Calculated properties

At the PET-OMat-S (machine-learned potential) level, Al6Mn (Cmcm) (under uniaxial strain of -1.6% in the [010] direction) shows a cell volume per atom of 15.2 Å³/atom. At the r²SCAN+D4 level, CdHg2S2Se (R3m) (-1.5% (0001) biaxial strain) shows a cell volume per atom of 26.3 Å³/atom. As measured, unstrained In6S7 (P21/m) has a volume of 22.86 Å³/atom (diffraction). At the DFT (r2SCAN) level, In6S7 (P21/m) (-0.75% (001) biaxial strain) shows a cell volume per atom of 23.3 Å³/atom. At the EAM (force field) level, PdTa (P4/nmm) (under uniaxial strain of +2% in the [100] direction) shows a cell volume per atom of 17.2 Å³/atom. At the HISS level, B2GaNSb2 (P3m1) shows a cell volume per atom of 15.7 Å³/atom. At the DFT (PBEsol) level, CsSe2Ti (C2/c) shows a cell volume per atom of 34.0 Å³/atom. At the PET-OMat-S (machine-learned potential) level, HfTi2N3 (C2/m) (-1% biaxial strain in the (010) plane) shows a cell volume per atom of 10.3 Å³/atom. According to DFT (r2SCAN), CrGeTa (P-62m) has a cell volume per atom of 14.5 Å³/atom. According to MACE-MPA-0 (machine-learned potential), Al3Ca2MgPt4 (P-4m2) has a cell volume per atom of 19.5 Å³/atom. At the DFT (r2SCAN) level, MgPtNiIn (F-43m) (+1% uniaxial strain along [111]) shows a cell volume per atom of 15.7 Å³/atom. When Mg4Ta2O9 (P-3c1) is measured, the volume is 10.82 Å³/atom (diffraction). According to DFT (PBEsol), Mg4Ta2O9 (P3c1) has a cell volume per atom of 10.8 Å³/atom. At the hybrid DFT (HSE06) level, ordered GaAs0.2Sb0.8 (I-4) (+0.75% (110) biaxial strain) shows a cell volume per atom of 27.9 Å³/atom. Experimentally, CoGa (Pm-3m) has a volume of 11.92 Å³/atom (diffraction). According to DFT-LDA, B2 CoGa (Pm-3m) has a cell volume per atom of 11.2 Å³/atom. At the PET-MAD-S 1.6+D3(BJ) (machine-learned potential) level, C26H12F6P2S4 (P-1) shows a cell volume per atom of 11.9 Å³/atom. At the SevenNet-l3i5 (machine-learned potential) level, BaCo2Ga5 (Immm) shows a cell volume per atom of 18.7 Å³/atom. At the DFT (PBEsol) level, FeRe (Pmma) shows a cell volume per atom of 12.2 Å³/atom. According to PET-OMat-S (machine-learned potential), Ba2Ni3O2Sb2 (I4/mmm) (remark: doubtful: it relaxed to a cell whose proportions differ from the given one's by over 8%) has a cell volume per atom of 20.1 Å³/atom. At the DFT (PBEsol) level, C4Mo2SiZr (P3m1) shows a cell volume per atom of 12.7 Å³/atom. As measured, C4H4N6S2 (C2/c) at ambient pressure has a volume of 11.82 Å³/atom (293 K, diffraction). At the r²SCAN+D3(BJ) level, C4H4N6S2 (C2/c) (at p = 2 GPa) shows a cell volume per atom of 10.3 Å³/atom. According to hybrid DFT (HSE06), Cd4HgS2Te3 (Cm) has a cell volume per atom of 31.1 Å³/atom. According to DFT (r2SCAN), Au2In4Sn (I4mm) has a cell volume per atom of 23.3 Å³/atom. At the SevenNet-l3i5 (machine-learned potential) level, Sc2AsSb (R-3m) shows a cell volume per atom of 23.0 Å³/atom. According to DFT (r2SCAN), Au2CdGeTe4 (Fmm2) has a cell volume per atom of 31.6 Å³/atom. According to hybrid DFT (HSE06), Cr2HfV5 (I4/mmm) has a cell volume per atom of 13.5 Å³/atom. At the DFT-LDA level, N3NbTiV (P3m1) shows a cell volume per atom of 9.2 Å³/atom. According to r²SCAN+D3(BJ), ordered In0.5Al0.5P0.5As0.5 (P3m1) (under uniaxial strain of -1.5% in the [1-100] direction) has a cell volume per atom of 23.7 Å³/atom. According to DFT-LDA, Cu4IrNb (F-43m) has a cell volume per atom of 12.2 Å³/atom. At the DFT (r2SCAN) level, CoCr8 (I4/mmm) (+3% (001) biaxial strain) (remark: doubtful) shows a cell volume per atom of 11.8 Å³/atom. According to HSEsol, BaMnAs (P4/nmm) (at 4.5 GPa) (remark: doubtful: it relaxed to a cell whose proportions differ from the given one's by over 8%) has a cell volume per atom of 23.3 Å³/atom. At the PET-OMAD-S (machine-learned potential) level, C2GeSi4 (R3m) (+1.5% (0001) biaxial strain) shows a cell volume per atom of 14.6 Å³/atom. As measured, C6H4BrNO (P21) has a volume of 11.84 Å³/atom (100 K, diffraction). According to HSE06+D3, C6H4BrNO (P21) (remark: doubtful: it relaxed to a cell whose proportions differ from the given one's by over 8%) has a cell volume per atom of 12.7 Å³/atom. Experimentally, Al4C6Zr3 (R3m) has a volume of 11.97 Å³/atom (diffraction). According to DFT (r2SCAN), Al4C6Zr3 (R-3m) has a cell volume per atom of 12.2 Å³/atom.